First-principles data

Task: estimate the r2SCAN+D4 result for InAl2S3 [C2/m].
Answer: harmonic mean of the directional hole effective masses 1.293 m_e

Q: What does optB86b-vdW give for C2PTi4Zn [No. 187]?
A: The formation energy from the elements is -0.84 eV atom⁻¹.

Q: What does DFT-r2SCAN give for ceria (cerium dioxide) [No. 225] (-4.5% biaxial (110) strain at constant perpendicular cell length)?
A: The average nearest-neighbor distance is 2.257 Å, the shortest center-to-vertex distance in the O coordination polyhedron is 2.257 Å and the maximum distance from O to its first-shell neighbors is 2.312 Å.

Task: estimate the DFT-PBEsol result for K3NaS4Ti [No. 215].
Answer: effective mass of electrons 1.55 m_e

Task: estimate the DFT-PBEsol result for CHf2N2V [No. 8] (in the Nb2VCN2 lattice) (remark: doubtful).
Answer: resistivity ρ at 300 K 135.7 μΩ·cm

Task: estimate the evGW0@r2SCAN result for Ba3CaTa2O9 [P-3m1].
Answer: theoretical VBM–CBM gap 5.32 eV

Q: What does MACE-MPA-0 (machine-learned potential) give for BaMgZnGa2 [I-4m2]?
A: The volume per atom is 24.5 Å³/atom.

Task: estimate the DFT-r2SCAN result for AlAs2Ga3P2 [No. 160].
Answer: a-axis length 3.934 Å, cell length c 38.54 Å, density ρ 4.319 g/cm³ and average nearest-neighbor distance 2.392 Å

Q: What does r2SCAN+SOC give for RbCsNa2SeS [Imm2]?
A: The volume per atom is 30.8 Å³/atom.

Q: What does PET-OMAD-S (machine-learned potential) give for cooperite (platinum(II) sulfide)?
A: The G_Hill is 29.22 GPa, the polycrystalline Young's modulus (Hill) is 81.76 GPa, the single-crystal elastic constant C11 is 183.2 GPa, the single-crystal elastic constant C12 is 66.98 GPa, the single-crystal elastic constant C13 is 129.3 GPa and the single-crystal elastic constant C33 is 290.9 GPa.

Task: estimate the B3LYP result for GeSi7 [R3m].
Answer: theoretical minimum direct band gap 2.513 eV

Task: estimate the DFT-PBEsol result for Al2CuISe3 [No. 8] (remark: without LO-TO splitting).
Answer: highest optical phonon frequency at Γ 381 cm⁻¹

Q: What does DFT-PBEsol give for BaCsSb [No. 129]?
A: The formation energy from the elements is -0.77 eV atom⁻¹.

Q: What does DSH give for C3Ca3Se [No. 65] (uniaxial [010] strain of +0.5%)?
A: The theoretical minimum direct band gap is 1.542 eV.

Task: estimate the PBEsol+SOC result for GdNiO3 (gadolinium nickelate) [No. 167].
Answer: DOS within ~0.2 eV of EF 0.376 states/eV per atom, maximum local spin moment 6.742 μ_B and maximum on-site orbital magnetic moment (absolute value) 0.020 μ_B

Task: estimate the DFT-r2SCAN result for Pt2GeSi [Pmn21] (on the lattice of Ni2GeSi).
Answer: average nearest-neighbor distance 2.350 Å and mean bond length between the Pt site and its 10 nearest neighbours 2.519 Å

Task: estimate the SevenNet-0 (machine-learned potential) result for N2W3 [No. 166] (remark: without LO-TO splitting).
Answer: highest optical phonon frequency at Γ 630 cm⁻¹

Task: estimate the DFT-r2SCAN result for AsCu2PPt2S4 [No. 8] (pressure: 4 GPa).
Answer: lowest Γ-point phonon frequency excluding acoustic modes (imaginary reported as negative) 84.95 cm⁻¹

Q: What does HSE03 give for Mn3Pd2PtNi6 [C2/m] (remark: doubtful: the cell isn't fully relaxed)?
A: The magnetic moment is 1.53 Bohr magnetons per atom.

Q: What does DFT-HSE06 give for BaCaMo4O8 [No. 38] (uniaxial [001] strain of +1.2%)?
A: The volume per atom is 11.8 Å³/atom.

Task: estimate the HISS result for HgMn5S2Te4 [No. 156] (remark: not the ground state).
Answer: theoretical VBM–CBM gap 1.22 eV

Q: What does DFT-r2SCAN give for tetragonal WO3 [P4/ncc] (+3% uniaxial strain along [110])?
A: The a-axis length is 5.342 Å, the cell length c is 7.884 Å, the density ρ is 6.845 g/cm³, the average nearest-neighbor distance is 1.825 Å, the maximum distance from O to its first-shell neighbors is 1.918 Å and the mean transverse strain ε_trans is 0.431 %.
In the lab, unstrained WO3 (P4/ncc) shows a = 5.288, c = 7.863 Å (diffraction). In the lab, unstrained WO3 (α) shows a density of 7.29 g/cm³ (theoretical (X-ray) density).

Q: What does HSE12s give for IrNb2Pt5 [No. 139] (uniaxial [100] strain of -3%)?
A: The lowest Γ-point phonon frequency excluding acoustic modes (imaginary reported as negative) is 58.34 cm⁻¹.

Q: What does DFT-PBEsol give for Au2InSb [No. 47]?
A: The formation energy from the elements is -0.10 eV atom⁻¹.